Calculated properties

Calculations on HfS2Br2 (space group P-1) with HSE06 hybrid DFT yield a calculated least direct gap of 2.59 eV, a calculated band gap with spin-orbit coupling of 2.53 eV and a calculated least direct gap with spin-orbit coupling of 2.58 eV.
Calculations on NaCmMo2O8 (space group I-4) with HSE06 hybrid DFT yield a calculated least direct gap of 4.66 eV and a calculated band gap with spin-orbit coupling of 4.16 eV.
Calculations on RbInIBr (space group P4/mmm) with HSE06 hybrid DFT yield a calculated least direct gap of 2.27 eV, a calculated band gap with spin-orbit coupling of 2.22 eV and a calculated least direct gap with spin-orbit coupling of 2.22 eV.
With HSE06 hybrid DFT, we obtain for NiCO4 (space group P21) a calculated least direct gap of 3.52 eV.
Calculations on SrMgGe (space group Pnma) with GW (G₀W₀@r2SCAN) yield a calculated least direct gap of 0.55 eV, a quasiparticle weight at valence top of 0.75, a quasiparticle weight at conduction bottom of 0.76, a calculated band gap with spin-orbit coupling of 0.50 eV and a calculated least direct gap with spin-orbit coupling of 0.50 eV.
Calculations on C26H40P2 (space group P-1) with HSE06 hybrid DFT yield a calculated least direct gap of 4.46 eV and a calculated band gap with spin-orbit coupling of 4.46 eV.
Calculations on beta-KCeF4 with HSE06 hybrid DFT yield a calculated least direct gap of 4.76 eV.
With HSE06 hybrid DFT, we obtain for Na3CeNp2Te6 (space group C2/m) a calculated least direct gap of 1.80 eV.
With HSE06 hybrid DFT, we obtain for RbGd(SO4)2·H2O (space group P21/c) a calculated least direct gap of 7.40 eV.
Calculations on CsRuSe2 (space group C2/c) with HSE06 hybrid DFT yield a calculated least direct gap of 1.25 eV.
With HSE06 hybrid DFT, we obtain for NaInOS (space group Pmc21) a calculated least direct gap of 3.17 eV and a calculated band gap with spin-orbit coupling of 3.17 eV.
Calculations on LiAgF2 (space group C2/m) with HSE06 hybrid DFT yield a calculated least direct gap of 5.05 eV and a calculated band gap with spin-orbit coupling of 3.34 eV.
With HSE06 hybrid DFT, we obtain for Ag2Ni3Cl8 (space group C2/m) a calculated least direct gap of 3.57 eV.
Calculations on LaGa3(BO3)4 (space group R32) with HSE06 hybrid DFT yield a calculated least direct gap of 6.67 eV and a calculated band gap with spin-orbit coupling of 6.59 eV.
With HSE06 hybrid DFT, we obtain for Ca(AsF6)2 (space group P-4m2) a calculated least direct gap of 8.04 eV and a calculated band gap with spin-orbit coupling of 8.00 eV.
Calculations on Eu2GeS4 (space group P21/m) with HSE06 hybrid DFT yield a calculated least direct gap of 1.96 eV.
Calculations on Sr2ScNbO6 (space group P21/c) with HSE06 hybrid DFT yield a calculated least direct gap of 4.61 eV and a calculated band gap with spin-orbit coupling of 4.57 eV.
With r2SCAN meta-GGA, we obtain for LiCu2BP2O8(OH)2 (space group P212121) a calculated least direct gap of 1.66 eV.
Calculations on CeVBr6 (space group C2/m) with HSE06 hybrid DFT yield a calculated least direct gap of 1.61 eV.
With HSE06 hybrid DFT, we obtain for CaZrSi6O15·2H2O (space group C2/m) a calculated least direct gap of 6.79 eV and a calculated band gap with spin-orbit coupling of 6.75 eV.
Calculations on Cs3TeO4F (space group P-43m) with HSE06 hybrid DFT yield a calculated least direct gap of 5.09 eV, a calculated band gap with spin-orbit coupling of 5.06 eV and a calculated least direct gap with spin-orbit coupling of 5.06 eV.
Calculations on KMoH2Cl8 (space group P-1) with HSE06 hybrid DFT yield a calculated least direct gap of 1.59 eV.
With HSE06 hybrid DFT, we obtain for Ba3Sc2PuO9 (space group P-3m1) a calculated least direct gap of 2.61 eV.
With HSE06 hybrid DFT, we obtain for α-LiFeO2-type LiInO2 a calculated least direct gap of 4.11 eV and a calculated band gap with spin-orbit coupling of 3.39 eV. Experiment gives it an optical gap of 4.0 eV (from a Tauc plot, at an unstated temperature, by diffuse reflectance, on a powder).